When TaTe$_{2}$ [P2$_{1}$/m] is calculated with r2SCAN+rVV10, the formation energy is -0.39 eV per atom.
When MnNbBr$_{4}$ [P6$_{3}$mc] is calculated with r2SCAN+U+rVV10, the density is 4.53 g/cm³.
When AuInGa [P4/nmm] is calculated with r2SCAN, the density is 9.92 g/cm³, the energy above competing phases is 16 meV/atom, the cohesive energy is 3.14 eV/atom and the states at Fermi level is 0.30 per eV per atom.
We ran r2SCAN on Rb$_{2}$VOF$_{4}$ [P4mm] and found that its density is 3.48 g/cm³, its energy above competing phases is -23 meV/atom and its cohesive energy is 4.66 eV/atom.
We ran r2SCAN on Na$_{4}$CoO$_{4}$ [P-1] and found that its density is 2.94 g/cm³, its energy above competing phases is -75 meV/atom and its cohesive energy is 3.79 eV/atom. As measured, it has a density of 2.87 g/cm³ (triclinic, directly measured, not X-ray density).
We ran PBE on LuSI [R-3m] and found that its net magnetic moment is 0.00 μB per atom.
We ran r2SCAN+U on Cs$_{5}$Rb$_{2}$Ni$_{2}$F$_{11}$ [I4mm] and found that its formation energy is -2.76 eV per atom.
When Rb$_{2}$LiGdBr$_{6}$ [Fm-3m] is calculated with PBE, the density is 3.91 g/cm³, the energy above competing phases is 13 meV/atom and the cohesive energy is 3.31 eV/atom.
We ran r2SCAN+rVV10 on CsHgP [P6$_{3}$/mmc] and found that its shear modulus is 20 GPa and its Young's modulus is 51 GPa.
When K$_{3}$(B$_{12}$H$_{12}$)Cl [R-3m] is calculated with r2SCAN, the net magnetic moment is 0.00 μB per atom.
When PaUTiO$_{6}$ [Pc] is calculated with PBE, the volume is 12.6 Å³ per atom.
When Na$_{2}$Ta$_{4}$W$_{5}$H$_{11}$ [I-4m2] is calculated with r2SCAN, the net magnetic moment is 0.00 μB per atom.
We ran r2SCAN on Bi$_{2}$Cu$_{7}$S$_{7}$ [P3m1] and found that its volume is 18.6 Å³ per atom.
When Pd$_{2}$OF$_{2}$ [I4$_{1}$/amd] is calculated with HSE06, the calculated band gap is 2.92 eV.
We ran r2SCAN+U on K$_{4}$Co$_{3}$F$_{12}$ [C2/m] and found that its density is 3.60 g/cm³ and its energy above competing phases is 1 meV/atom.
We ran r2SCAN on MgCoNi [Cmcm] and found that its net magnetic moment is 0.70 μB per atom.
When β-MoB [Cmcm] is calculated with PBE, the calculated band gap is 0.00 eV. As measured, MoB (Cmcm) has a band gap of 0 eV (β, metallic, no gap).
We ran r2SCAN+rVV10 on CaBeF$_{4}$ [I4$_{1}$/amd] and found that its formation energy is -3.94 eV per atom.
When NaCa$_{2}$Fe$_{2}$O$_{5}$ [C2] is calculated with r2SCAN+U, the formation energy is -2.28 eV per atom.
When NaPbF3 [R3c] is calculated with r2SCAN+rVV10, the formation energy is -2.72 eV per atom.
When V$_{2}$CO [R-3m] (no spin) is calculated with r2SCAN, the shear modulus is 124 GPa and the Young's modulus is 323 GPa.
We ran r2SCAN+U on Mg$_{4}$Fe$_{3}$O$_{8}$ [Immm] and found that its largest atomic moment is 3.97 μB, its magnetisation is 0.47 T and its lead of parallel spins over the best other order is -93 meV per magnetic atom.
When K$_{3}$Mn$_{2}$SbO$_{6}$ [C2/m] is calculated with r2SCAN+U, the volume is 13.8 Å³ per atom.
We ran r2SCAN on NaSbN$_{2}$ [R-3m] and found that its net magnetic moment is 0.00 μB per atom.
We ran r2SCAN+rVV10 on As$_{2}$TeSe$_{2}$ [Cm] and found that its volume is 28.4 Å³ per atom.
When Rb$_{2}$LiNbS$_{4}$ [Fddd] is calculated with r2SCAN+rVV10, the volume is 28.8 Å³ per atom. Experimentally, Rb2LiNbS4 (P-1) has a volume of 27.91 Å³/atom (diffraction).
When Ag$_{2}$BaTe$_{2}$ [Pnma] is calculated with PBE, the net magnetic moment is 0.00 μB per atom.
When CoMnSe2 [R3m] is calculated with HSE06, the calculated band gap is 2.45 eV.
When Mn$_{2}$FeF$_{6}$ [P-1] is calculated with r2SCAN+U, the formation energy is -2.77 eV per atom.
We ran r2SCAN on HgTe [C2/c] and found that its volume is 33.5 Å³ per atom. Measurements on HgTe (F-43m) find a volume of 34.01 Å³/atom (diffraction).
When Rb3K3Ag2O2 [R-3m] is calculated with HSE06, the calculated band gap is 1.21 eV.
We ran r2SCAN+U+rVV10 on TlNiCl$_{3}$ [P6$_{3}$/mmc] and found that its net magnetic moment is 0.00 μB per atom.